First-principles data

Measurements on Cd0.4Zn0.6Te (alloy, zinc blende, F-43m) find an optical gap of 1.7 eV (film, direct; thermally evaporated, annealed at 400 C in Ar, UV-VIS-NIR spectroscopy). When a neutral Te vacancy (site 4 of 5) in Cd2Zn3Te5 (space group Cm) (30-atom cell) is calculated with hybrid DFT (HSE06), the calculated largest gap near EF is 1.958 eV and the calculated E_LUMO − E_HOMO is 1.958 eV.
We ran CAM-B3LYP on Sr3SiO5 (space group I4/mcm) and found that its calculated largest gap near EF is 8.766 eV and its calculated E_LUMO − E_HOMO is 8.766 eV.
When a neutral Ga vacancy (site 1 of 3) in Ga5Al2PAs6 (space group I-4m2) (28-atom cell) is calculated with DFT-PBEsol, the calculated largest gap near EF is 0.577 eV and the calculated E_LUMO − E_HOMO is 0.000 eV.
We ran r2SCAN+D3(BJ)-ATM on a substitutional antimony impurity at the phosphorus site (Sb_P) in CuPN2 (space group I-42d) (1 in 10) and found that its calculated largest gap near EF is 1.392 eV and its calculated E_LUMO − E_HOMO is 1.392 eV.
When InAl2BN4 (space group P-42m) is calculated with r2SCAN+D3(BJ)-ATM, the calculated largest gap near EF is 2.524 eV and the calculated E_LUMO − E_HOMO is 2.524 eV.
We ran HISS on a substitutional arsenic impurity at the carbon site (As_C) in a sheet of CoC4N2H4Cl2 (1 in 8) (remark: doubtful: the run may have ended in a false, metastable or unconverged electronic or spin state) and found that its calculated largest gap near EF is 1.646 eV, its calculated E_LUMO − E_HOMO is 1.345 eV, its total magnetization of the cell is 1 Bohr magnetons and its largest atomic spin magnetic moment is 0.918 Bohr magnetons.
When the neutral sulfur self-interstitial (S_i) in MgS (space group Pmmn) (72-atom cell) is calculated with hybrid DFT (HSE06), the calculated largest gap near EF is 3.674 eV and the calculated E_LUMO − E_HOMO is 3.674 eV.
We ran hybrid DFT (HSE06) on S substituting for As in RbK2Cu3As2 (space group R-3m) (1 in 8) and found that its calculated largest gap near EF is 1.894 eV and its calculated E_LUMO − E_HOMO is 0.000 eV.
We ran DFT (r2SCAN) on SnGe2STe2 (space group Pm) and found that its calculated largest gap near EF is 0.898 eV and its calculated E_LUMO − E_HOMO is 0.898 eV.
We ran DFT (r2SCAN) on antifluorite Mg2C and found that its calculated largest gap near EF is 1.114 eV and its calculated E_LUMO − E_HOMO is 1.114 eV.
In the lab, undoped Cu2ZnGeSe4 (phase not stated) shows a band gap of 1.57 eV (300 K, direct, average or recommended value). We ran hybrid DFT (HSE06) on a substitutional gallium impurity at the germanium site (Ga_Ge) in stannite-type Cu2ZnGeSe4 (1 in 4) and found that its calculated largest gap near EF is 0.832 eV and its calculated E_LUMO − E_HOMO is 0.000 eV.
When YSc2InN4 (space group C2/m) is calculated with DFT (r2SCAN), the calculated largest gap near EF is 1.168 eV and the calculated E_LUMO − E_HOMO is 1.168 eV.
We ran hybrid DFT (HSE06) on a neutral Pb vacancy (site 2 of 2) in Mg4Pb4S7Se (space group C2/m) (32-atom cell) and found that its calculated largest gap near EF is 1.373 eV and its calculated E_LUMO − E_HOMO is 0.121 eV.
When Na2SnF6 (space group P-31m) is calculated with M05-2X, the calculated largest gap near EF is 11.97 eV and the calculated E_LUMO − E_HOMO is 11.97 eV.
We ran hybrid DFT (HSE06) on neutral boron on the manganese site (B_Mn) in SrB2MnO6 (space group R-3) (40-atom cell) and found that its calculated largest gap near EF is 2.363 eV, its calculated E_LUMO − E_HOMO is 0.332 eV, its total magnetization of the cell is 8 Bohr magnetons and its largest atomic spin magnetic moment is 2.968 Bohr magnetons.
When Mg3In2O6 (space group R3m) is calculated with DFT (LDA), the calculated largest gap near EF is 1.303 eV and the calculated E_LUMO − E_HOMO is 1.303 eV.
We ran r2SCAN0 on neutral germanium on the silicon site (Ge_Si) (site 6 of 6) in GeSi5 (space group R3) (48-atom cell) and found that its calculated largest gap near EF is 1.678 eV and its calculated E_LUMO − E_HOMO is 1.678 eV.
Experiment gives Ca3ZnMnO6 (R-3c) an ordered moment of 2.43 μB (for Mn, neutron powder diffraction). When Ca3ZnMnO6 (space group R-3c) is calculated with hybrid DFT (HSE06) (remark: not the ground state), the calculated largest gap near EF is 4.296 eV, the calculated E_LUMO − E_HOMO is 4.296 eV and the largest atomic spin magnetic moment is 2.728 Bohr magnetons.
When BaAgTeF (space group P4/nmm) is calculated with hybrid DFT (HSE06), the calculated largest gap near EF is 2.438 eV and the calculated E_LUMO − E_HOMO is 2.438 eV.
We ran PBE0@PBE on a free-standing 2D crystal of BiSbTe3 and found that its calculated largest gap near EF is 1.767 eV and its calculated E_LUMO − E_HOMO is 1.767 eV.
We ran TASK on Ge7S3Se4 (space group Cm) and found that its calculated largest gap near EF is 0.478 eV and its calculated E_LUMO − E_HOMO is 0.478 eV.
When InAl3N3P (space group Pm) is calculated with hybrid DFT (HSE06), the calculated largest gap near EF is 0.716 eV and the calculated E_LUMO − E_HOMO is 0.716 eV.
We ran r2SCAN+rVV10 on a neutral vacant bromine site (Va_Br) (site 1 of 3) in Rb3Mn2Br7 (space group I4/mmm) (24-atom cell) (remark: not the ground state; doubtful: the moment doesn't fit the electron count, so bands are partly filled on this k-mesh) and found that its calculated largest gap near EF is 1.718 eV and its calculated E_LUMO − E_HOMO is 0.000 eV.
When In4S3Se3 (space group Cm) is calculated with HSEsol, the calculated largest gap near EF is 1.694 eV and the calculated E_LUMO − E_HOMO is 1.694 eV.
When TiMnPtAl (space group F-43m) is calculated with DFT (r2SCAN), the calculated largest gap near EF is 0.476 eV and the calculated E_LUMO − E_HOMO is 0.476 eV.
We ran DD-r2SCANH on a neutral vacant iodine site (Va_I) (site 3 of 3) in Na4LiI5 (space group R-3m) (30-atom cell) (remark: doubtful: the moment doesn't fit the electron count, so bands are partly filled on this k-mesh) and found that its calculated largest gap near EF is 3.624 eV, its calculated E_LUMO − E_HOMO is 0.000 eV, its total magnetization of the cell is 0.500 Bohr magnetons and its largest atomic spin magnetic moment is 0.011 Bohr magnetons.
When Sn2Sb2STe4 (space group P-3m1) is calculated with hybrid DFT (HSE06), the calculated largest gap near EF is 0.396 eV and the calculated E_LUMO − E_HOMO is 0.396 eV.
When a neutral vacant gold site (Va_Au) in CrAuF6 (space group R-3) (32-atom cell) is calculated with DFT (r2SCAN), the calculated largest gap near EF is 0.350 eV and the calculated E_LUMO − E_HOMO is 0.350 eV.
When Cl substituting for F (next to 1 V) in Cs2VF4 (space group I4/mmm) (1 in 20) is calculated with hybrid DFT (HSE06) (remark: not the ground state), the calculated largest gap near EF is 3.153 eV, the calculated E_LUMO − E_HOMO is 3.153 eV, the total magnetization of the cell is 15 Bohr magnetons and the largest atomic spin magnetic moment is 2.437 Bohr magnetons.
When a neutral vacant sulfur site (Va_S) (next to 5 Cd and 1 Zn) in Cd7ZnS8 (space group Imm2) (32-atom cell) is calculated with hybrid DFT (HSE06), the calculated largest gap near EF is 0.749 eV and the calculated E_LUMO − E_HOMO is 0.749 eV.
When a neutral vacant strontium site (Va_Sr) in Sr2ScNbO6 (space group C2/m) (30-atom cell) is calculated with hybrid DFT (HSE06), the calculated largest gap near EF is 3.569 eV, the calculated E_LUMO − E_HOMO is 0.000 eV, the total magnetization of the cell is 2 Bohr magnetons and the largest atomic spin magnetic moment is 0.528 Bohr magnetons.
When a neutral vacant sodium site (Va_Na) in Na2IrF6 (space group P-31m) (27-atom cell) is calculated with hybrid DFT (HSE06), the calculated largest gap near EF is 2.510 eV, the calculated E_LUMO − E_HOMO is 0.000 eV, the total magnetization of the cell is 4 Bohr magnetons and the largest atomic spin magnetic moment is 0.784 Bohr magnetons.